Simulation summary

Task: estimate the LDA result for Al at the Sn position (Al_Sn) in Co3InSnS2 (R-3m) (1/4 substitution) (remark: doubtful: it includes the strain energy of another functional's geometry).
Answer: substitution energy -0.22 eV

Task: estimate the PBE+D4 result for the (11-20) surface of ordered Cd0.5Zn0.5Te (P3m1) (8.8 Å thick film).
Answer: electron affinity 3.59 eV

Task: estimate the rVV10 result for a sheet of HfTiGe2Te8 (Cm) (1 layer).
Answer: calculated band gap E_g 0.46 eV

Task: estimate the r2SCAN result for the (101) surface of LaRu2P2 (I4/mmm) (11.3 Å thick film).
Answer: electronic density of states near the Fermi level (within about 0.2 eV) 0.623 states/eV per atom

Q: What does PET-OMAD-S (machine-learned potential) give for In at the Ga position (In_Ga) in CuPt-ordered Ga0.5Al0.5As (R3m) (1/7 substitution)?
A: The substitution energy is 0.29 eV.

Task: estimate the PBE result for a neutral Al-on-vanadium antisite defect (Al_V) in TiVAl2O6 (R-3) (cell size N_atoms = 40).
Answer: calculated ε(lowest unoccupied) − ε(highest occupied) 0.000 eV

Q: What does HSE06@PBE give for a nanosheet of Sb2STe2 (R3m) (1 layer thick) (remark: doubtful)?
A: The electron affinity is 4.60 eV.

Task: estimate the r2SCAN result for Nb substituting for Ti in TiTaRu2 (P4/mmm) (1 in 8).
Answer: electronic density of states near the Fermi level (within about 0.4 eV) 0.957 states/eV per atom

Q: What does MS2 give for ordered Ga0.375Al0.625N (P3m1)?
A: The calculated largest energy gap near the Fermi level is 3.321 eV and the calculated ε(lowest unoccupied) − ε(highest occupied) is 3.321 eV.

Q: What does r2SCAN give for the (100) surface of ordered Mg0.2Zn0.8S (Imm2) (3.8 Å thick film)?
A: The calculated smallest direct gap is 3.497 eV.

Q: What does PBEsol give for TlSrI3 (Cmcm)?
A: The average volume per atom is 41.2 Å³ per atom.

Experimentally, ZrSe2 (P-3m1) has a band gap of 1.18 eV.
Q: What does HSE06 give for ZrSe2 (P21/c)?
A: The calculated largest energy gap near the Fermi level is 1.024 eV and the calculated ε(lowest unoccupied) − ε(highest occupied) is 1.024 eV.